With PET-OMat-S (machine-learned potential), we obtain for MoWGe4 (Cmmm) (at 3 GPa) a minimum optical phonon frequency ω_min at the Γ point (imaginary modes negative) of 123.4 cm-1. Calculations on Ag1 Au1 O4 Sr2 (C2/m, no. 12) with r2SCAN+D4 yield a calculated Eg of 1.03 eV. Calculations on Cs1 O3 Rb1 Sn2 (R-3m, no. 166) (ε_biax = -2.4% in the (10-10) plane) with PET-OMAD-S (machine-learned potential) (remark: without LO-TO splitting) yield a highest-frequency Γ mode without LO–TO splitting of 674 cm-1. Calculations on Ca1 Ge2 O7 Zr1 (C2, no. 5) with N12 (remark: doubtful: it includes the strain energy of another functional's geometry) yield a formation energy of -2.51 eV/atom. With DFT-PBEsol, we obtain for As1 Rb1 Sr1 (P4/nmm, no. 129) a me* of 0.21 m_0. Calculations on B2 Pb1 S3 Se1 (C2, no. 5) with WC yield a mixing energy relative to PbB2Se4 and PbB2S4 in the I422 structure of 3.300 meV/atom. Calculations on C1 Hf3 N3 Zr1 (I4mm, no. 107) (with the lattice vectors of Hf3TiCN3) with DFT-PBEsol yield a basal-plane resistivity due to electron-phonon scattering at room temperature of 9.081 micro-ohm cm, a c-axis ρe-ph at room temperature of 15.15 micro-ohm cm, an electron-phonon coupling parameter of 0.482 and an electronic mean free path at room temperature of 9.176 nm. With DFT (r2SCAN), we obtain for Sc2ZrGaC (P4/mmm) (on the lattice of Sc2TiGaC) a minimum optical phonon frequency ω_min at the Γ point (imaginary modes negative) of 138.8 cm-1. With DFT-PBEsol, we obtain for O3 Sn1 Sr1 (C2/m, no. 12) a minimum optical phonon frequency ω_min at the Γ point (imaginary modes negative) of 92.74 cm-1, a direction-averaged lattice contribution to the thermal conductivity at room temperature of 5.891 W m-1 K-1 and an average κL at room temperature (isotopically pure) of 5.912 W m-1 K-1. As measured, O3 Sn1 Sr1 (Pnma) has a thermal conductivity of 4.5 W/(m K) (polycrystal, 295 K). With optB88-vdW, we obtain for ordered TiMoS2.5Se1.5 (P3m1, no. 156) a mean density of states in a window of roughly ±0.4 eV centred on EF of 0.290 states/eV per atom. With hybrid DFT (HSE06), we obtain for ordered ReSSe0.5Te0.5 (P3m1, no. 156) a mean density of states in a window of roughly ±0.2 eV centred on EF of 0.568 states/eV per atom. With r2SCAN+D3(BJ), we obtain for In3 N2 (R-3m, no. 166) an average volume per atom of 15.1 Å^3/atom.